{"formula": "trigonal HfZrTiN3", "sg": "P3m1, no. 156", "case": "-2.4% isotropic strain within the (0001) plane", "xc": "r2SCAN", "DOS near EF (about ±0.2 eV) [states/eV per atom]": 0.331, "strain energy Es [meV/atom]": 19.62, "average of the two in-plane principal stresses (tension taken as positive) [GPa]": -12.20}
{"formula": "orthorhombic ordered Ge0.25Si0.75", "sg": "Fmm2, no. 42", "case": "ε_[001] = -1.5%, uniaxial", "xc": "Tersoff (force field)", "lowest optical-branch frequency at the BZ center (negative for an imaginary mode) [1/cm]": 206.2}
{"formula": "tetragonal HfZrGe2O8", "sg": "P-4m2, no. 115", "xc": "PBEsol", "mean atomic volume [Å³/atom]": 12}
{"formula": "AgAlO2", "sg": "R3m", "case": "at 4.5 GPa", "xc": "r2SCAN", "average electron effective mass [m0]": 0.36}
{"formula": "GaAlNP", "sg": "P3m1", "xc": "PET-OMat-S (machine-learned potential)", "mean atomic volume [Å³/atom]": 15}
{"formula": "Sr2Bi2O4BrCl", "sg": "Amm2", "case": "-0.75% biaxial strain in the (001) plane", "xc": "PBEsol", "calculated energy gap [eV]": 3.2}
{"formula": "cubic calcium titanium trioxide", "sg": "Pm-3m, no. 221", "case": "lattice parameters set to PbTiO3 values", "xc": "PBE", "remark": "doubtful", "harmonic mean of the directional hole effective masses [m0]": 1.200}
{"formula": "CsYZn8", "sg": "C2/m", "xc": "PET-OMat-S (machine-learned potential)", "B0 [GPa]": 19}
{"formula": "triclinic InGaAl2N4", "sg": "P1, no. 1", "xc": "r2SCAN", "mean atomic volume [Å³/atom]": 12}
{"formula": "trigonal ordered Cs0.5Rb0.5Br", "sg": "P-3m1, no. 164", "xc": "r2SCAN", "mean atomic volume [Å³/atom]": 45}
{"formula": "InGaAlSb3", "sg": "P3m1", "xc": "PBEsol", "formation enthalpy [eV per atom]": -0.1}
{"formula": "trigonal ordered In0.5Ga0.5Se", "sg": "P3m1, no. 156", "case": "ε_[11-20] = +3%, uniaxial", "xc": "r²SCAN+rVV10", "harmonic mean of the directional hole effective masses [m0]": 0.179}
{"formula": "PbZrBr6", "case": "nanosheet, biaxially strained in plane by -1.5%", "xc": "HSE06@PBE", "E_vac − E_VBM [eV]": 7.5}
{"formula": "tetragonal CaSrHf2O6", "sg": "P4/mmm, no. 123", "xc": "MACE-MPA-0+D3(BJ) (machine-learned potential)", "mean atomic volume [Å³/atom]": 14}
{"formula": "orthorhombic ordered Nb0.75Ta0.25O2", "sg": "C222, no. 21", "case": "under 16 GPa pressure", "xc": "PBEsol", "mean atomic volume [Å³/atom]": 11}
{"formula": "rhombohedral ReSSe", "sg": "R3m, no. 160", "xc": "PBE+D3(BJ)", "formation enthalpy [eV per atom]": -0.3}
{"formula": "beta-trigermanium tetranitride", "case": "ε_[1-100] = +2.25%, uniaxial", "xc": "GLLB-SC", "calculated energy gap [eV]": 3.4}
{"formula": "orthorhombic AuScF4", "sg": "Cmmm, no. 65", "xc": "r2SCAN", "remark": "doubtful", "harmonic mean of the directional hole effective masses [m0]": 2.322}
{"formula": "tetragonal strontium tungsten oxide", "xc": "rev-vdW-DF2", "harmonic mean of the directional hole effective masses [m0]": 2.468}
{"formula": "orthorhombic LaMoP3", "sg": "Ama2, no. 40", "case": "under 4 GPa pressure", "xc": "MS2", "calculated energy gap [eV]": 0.0}
{"formula": "příbramite (copper antimony diselenide)", "sg": "Pnma, no. 62", "xc": "B3LYP", "calculated smallest direct gap [eV]": 1.884}
{"formula": "Al6P2NAs3", "sg": "P31m", "xc": "PBE", "B0 [GPa]": 84}
{"formula": "rhombohedral HgRuAs2", "sg": "R3m, no. 160", "xc": "PBEsol", "mean atomic volume [Å³/atom]": 23}
{"formula": "cubic Tl4SnS4", "sg": "P-43m, no. 215", "measured": "Tl4SnS4 (P21/c): volume = 28.52 Å³/atom (293 K, diffraction)", "xc": "PBE", "mean atomic volume [Å³/atom]": 31}
{"formula": "InGa4N5", "sg": "R3m", "case": "-1.5% biaxial strain in the (0001) plane", "xc": "GFN1-xTB (tight binding)", "strain energy Es [meV/atom]": 3.753, "average of the two in-plane principal stresses (tension taken as positive) [GPa]": -3.026}
{"formula": "tetragonal ordered Rb0.5Li0.5Au", "sg": "P4/mmm, no. 123", "case": "under 8 GPa pressure", "xc": "PET-MAD-S 1.6 (machine-learned potential)", "mean atomic volume [Å³/atom]": 19}
{"formula": "monoclinic In3AlGa2S3Se3", "sg": "Cm, no. 8", "xc": "PET-MAD-S 1.6+D3(BJ) (machine-learned potential)", "formation enthalpy [eV per atom]": -0.7}
{"formula": "cubic zinc monosulfide", "measured": "band gap = 3.7 eV (zincblende, 300 K)", "xc": "GW (G0W0@PBE)", "calculated energy gap [eV]": 3.2}
{"formula": "rhombohedral ordered In0.75Al0.25P", "sg": "R3m, no. 160", "case": "+1% isotropic strain within the (0001) plane", "xc": "PET-OMAD-S (machine-learned potential)", "strain energy Es [meV/atom]": 2.081, "average of the two in-plane principal stresses (tension taken as positive) [GPa]": 1.373}
{"formula": "tetragonal Pb2TaSnO6", "sg": "P4/mmm, no. 123", "xc": "PBE", "mean atomic volume [Å³/atom]": 15}
{"formula": "bcc metallic silver", "xc": "PBEsol", "Fermi velocity averaged over the Fermi surface [10⁵ m/s]": 13.62, "elastic tensor component C11 [GPa]": 109.0, "elastic tensor component C12 [GPa]": 118.5, "elastic tensor component C44 [GPa]": 71.85}
{"formula": "SiO2", "sg": "P6222", "case": "+1% biaxial strain in the (0001) plane", "measured": "SiO2 (amorphous): electron mass = 0.5 m_e (film, tunnelling effective mass, thermally grown thin oxide, Fowler-Nordheim tunnelling)", "xc": "PBE", "average electron effective mass [m0]": 0.52}